Simulation summary

hexagonal SrBa3 (P-6m2, hexagonal), (11-20) surface, 4.3 Å thick film by r²SCAN => surface energy per unit area 0.4 J/m²
tetragonal ZnLa2Ca (P4mm, tetragonal), neutral V_Zn defect, pure-element reservoirs, 32-atom supercell by r²SCAN (remark: doubtful) => E_f 0.8 eV
tetragonal Nb4TaCN4 (I4mm, tetragonal) by r²SCAN-L (remark: doubtful: the average over energy may be far from the value at the Fermi level itself, and can even change the other way) => density of states within about 0.4 eV of the Fermi energy 0.398 states/eV per atom
cubic MgBa2H6 (Fm-3m, cubic), (111) surface, 4.6 Å thick film by HSE06 => E_vac − E_VBM 4.5 eV
breathing pyrochlore Cr4InCuS8 by LDA => maximum local spin moment 3.219 μB [experiment: ordered moment 2.54 μB (A-site ordered spinel (breathing pyrochlore), for Cr, 2 K, powder neutron diffraction)]
monoclinic Ag4Si2SeSTe4 (Cm, monoclinic) by PET-MAD-S 1.6 (machine-learned potential) => K_0 42 GPa
orthorhombic IrLu4La2Te2 (Amm2, orthorhombic) by HSE06 => V/N 28 Å^3/atom
tetragonal MoCs2OF5 (I4mm, tetragonal) by HSE06 => maximum local spin moment 0.910 μB
trigonal AlZnNi4Hf2 (P-3m1, trigonal), (11-20) surface, 10.1 Å thick film by PBEsol => density of states within about 0.2 eV of the Fermi energy 0.669 states/eV per atom
monoclinic Zn2CdO3 (Pm, monoclinic), neutral V_O defect (site 1 of 6), 24 atoms per supercell by mBEEF => calculated widest band gap in the vicinity of the Fermi level 1.429 eV, calculated E_gap (HOMO-LUMO) 1.429 eV
rhombohedral NiCo3Fe (R3m, rhombohedral) by r²SCAN => density of states within about 0.4 eV of the Fermi energy 0.811 states/eV per atom, spin polarisation of the electronic states near the Fermi level -69.22 %, maximum local spin moment 2.895 μB
hexagonal CuMgAs (P6_3mc, hexagonal), (10-10) surface, 7.1 Å thick film by PBEsol (remark: doubtful) => work function φ 4.4 eV
In2GaAs2Sb (I-4m2), Pb substituting for In, 1 in 10 by HSE06 (remark: doubtful: it includes the strain energy of another functional's geometry) => substitution energy E_sub 1.4 eV
triclinic HSbS2 (P-1, triclinic), neutral V_Sb defect, 32 atoms per supercell by HSE06+D3(BJ) => calculated E_gap (HOMO-LUMO) 0.693 eV, total spin magnetic moment of the cell 1 μB, maximum local spin moment 0.187 μB
orthorhombic Fe4Sr4O11 (Cmmm, orthorhombic) by r²SCAN (remark: not the ground state) => density of states within about 0.4 eV of the Fermi energy 0.185 states/eV per atom, spin polarisation of the electronic states near the Fermi level -41.30 %, maximum local spin moment 3.743 μB [experiment: ordered moment 3.55 μB (for Fe, the largest, as the other Fe site stays paramagnetic)]
tetragonal SnPd5Si (P4/mmm, tetragonal), neutral V_Si defect, pure-element reservoirs, 28-atom supercell by PET-OMat-S (machine-learned potential) => E_f 3.5 eV